Computed values

Formula	Space group	System	observed	Functional	Remark	Result
Ga2In3P4Sb	P1	-	-	r²SCAN	-	calculated widest gap near the Fermi level 0.739 eV; calculated gap between filled and empty levels 0.739 eV
Ag2BeGeO4	I-4	Mg substitutional on Ag (site 2 of 2), 1 in 8	-	PBEsol+D3	-	calculated widest gap near the Fermi level 0.374 eV; calculated gap between filled and empty levels 0.000 eV
thallium trichlorostannate	R-3	-	-	HSE06	-	calculated widest gap near the Fermi level 4.218 eV; calculated gap between filled and empty levels 4.218 eV
Ba4PbSn3O12	Im-3m	neutral Sn vacancy, 40-atom cell	-	r²SCAN	-	calculated widest gap near the Fermi level 2.135 eV; calculated gap between filled and empty levels 0.000 eV
ZnCdSSe	Pm	-	Cd0.5Zn0.5S0.5Se0.5 (wurtzite, P63mc): band gap = 2.43 eV (film, 300 K, optical transmission)	DD-PBE0	-	calculated widest gap near the Fermi level 1.919 eV; calculated gap between filled and empty levels 1.919 eV
gallium aluminum antimonide (GaAl4Sb5)	I-4	neutral Sb vacancy (next to 3 Al and 1 Ga), 30-atom cell	Al0.8Ga0.2Sb (alloy, F-43m): band gap = 1.49 eV (300 K, cast ingot, p-type 8.6e17 to 2.8e18 cm-3, optical)	PBEsol	-	calculated widest gap near the Fermi level 0.218 eV; calculated gap between filled and empty levels 0.000 eV
MgRbSbBr6	P312	Te substitutional on Br, 5.56% Te	-	DD-r2SCANH	doubtful	calculated widest gap near the Fermi level 2.719 eV
magnesium copper tin selenide (MgCu2SnSe4)	I-4	Bi substitutional on Sn, 1 in 4	-	HSE06	-	calculated widest gap near the Fermi level 0.438 eV; calculated gap between filled and empty levels 0.000 eV